DFT-PBEsol run on trigonal Al₂Cr₃MoC₂ in P3m1 finished: atomic volume = 11.4 Å³/atom
DFT-HSE06 run on trigonal Mg₈SSe₇ in P3m1, -1.5% biaxial strain in the (0001) plane finished: calculated minimum direct band gap = 3.707 eV, orientationally averaged effective hole mass (harmonic average) = 0.766 mₑ, E_strain = 3.162 meV/atom, average in-plane stress (tensile positive) = -1.338 GPa
PBEsol+DMFT run on CrB-type manganese monoboride, -0.8% biaxial strain in the (010) plane finished: largest persistent d-electron local moment in the paramagnet = 1.035 μB, maximum equal-time d-shell moment = 2.127 μB, m*/m_band = 2.528
SevenNet-0 (machine-learned potential) run on monoclinic AgAuBr₅ in C2/m finished: enthalpy of formation = -0.29 eV/atom
DFT-PBEsol run on orthorhombic Al₅Ag₆Ti in Cmmm, +1% biaxial strain in the (001) plane finished: atomic volume = 16.2 Å³/atom
rev-vdW-DF2 run on rhombohedral Li₂TeBr₆ in R-3 finished: m_e* = 1.06 mₑ
DFT-r2SCAN run on hexagonal Zn₁₂TaHfY₂ in P-6m2 finished: reflectance (589 nm) = 53.75 %, n at 589 nm = 2.656, k at 589 nm = 3.099, n at 193 nm = 1.446, k at 193 nm = 2.410
PET-OMat-S (machine-learned potential) run on hexagonal NiPdLa₂Sb₂ in P-6m2 finished: lowest zone-center optical phonon frequency (negative if imaginary) = -38.98 cm⁻¹
DFT-HSE06 run on monoclinic Bi₂Sr₂O₇ in C2/m, on the lattice of Ba2Bi2O7 finished: calculated energy band gap = 2.29 eV
DFT-r2SCAN run on monoclinic Al₄PAsBiSb in Pm finished: orientationally averaged effective hole mass (harmonic average) = 0.188 mₑ
DFT-r2SCAN run on rhombohedral ScBaB₂O₆ in R-3, +2% uniaxial strain along [1-100], other dimensions held (remark: doubtful: the cell may not be fully relaxed) finished: shortest center-to-vertex distance in the Ba coordination polyhedron = 2.952 angstrom
DFT-r2SCAN run on monoclinic Ru₂Zr₃Si₄ in C2/m finished: enthalpy of formation = -0.88 eV/atom
DFT-r2SCAN run on Sn3Mg2Se2Te3 in Immm, +1.5% biaxial strain in the (001) plane finished: atomic volume = 28.7 Å³/atom
Stillinger-Weber (force field) run on wurtzite mercuric sulfide in P6₃mc finished: bulk elastic modulus = 69 GPa [experiment: HgS (cinnabar, P3121): bulk modulus = 19.4 GPa (powder, compressibility data)]
PBEsol+D3(BJ) run on trigonal AlGa₂N₂P in P3m1, at 20 GPa finished: DOS near E_F (about ±0.2 eV) = 0.110 states/eV per atom
rVV10 run on triclinic C₂₀H₁₀N₄S₂ in P-1 finished: D_calc = 1.548 g/cm3, mean nearest-neighbour distance = 1.210 angstrom, lattice parameter along the a axis = 3.774 angstrom, b lattice parameter = 7.033 angstrom, lattice parameter c = 15.04 angstrom, average distance from the S site to its first coordination shell = 1.682 angstrom
SCAN+rVV10 run on beta-PbO2 in P42/mnm, +1% biaxial strain in the (110) plane, other dimensions held finished: calculated energy band gap = 0.00 eV [experiment: unstrained PbO2 (β, P42/mnm): optical gap = 1.7 eV]
PBEsol+U run on orthorhombic WVO₄ in Pmc2₁ finished: DOS near E_F (about ±0.4 eV) = 0.199 states/eV per atom, DOS spin polarization near E_F = 1.97 %, highest spin magnetic moment among all atomic sites = 1.830 μB
HSE06+D3(BJ) run on trigonal BiGaSe₂Te in P3m1, -0.8% biaxial strain in the (0001) plane finished: calculated energy band gap = 0.00 eV
DFT-r2SCAN run on tetragonal ZrBaN₂ in P4/nmm finished: atomic volume = 18.3 Å³/atom
DFT-PBEsol run on tetragonal TlHg₂LiSe₄ in I-42m finished: atomic volume = 27.9 Å³/atom
DFT-HSE06 run on Hf2FePtSb2 in I-42d finished: enthalpy of formation = -0.68 eV/atom
WC run on NiZrO3 in R-3, on the lattice of NiTiO3 finished: magnetization M = 0.40 μB per atom
DFT-r2SCAN run on orthorhombic WV₂O₈ in Cmm2, +1% biaxial strain in the (001) plane finished: atomic volume = 13.0 Å³/atom